DFT results

As measured, C18H10Cl2O2S2 (P-1) has a volume of 11.20 Å³/atom (130 K, diffraction).
Task: estimate the PET-MAD-S 1.6+D3(BJ) (machine-learned potential) result for C₁₈H₁₀Cl₂O₂S₂ (P1̄, No. 2).
Answer: volume 11.1 Å³/atom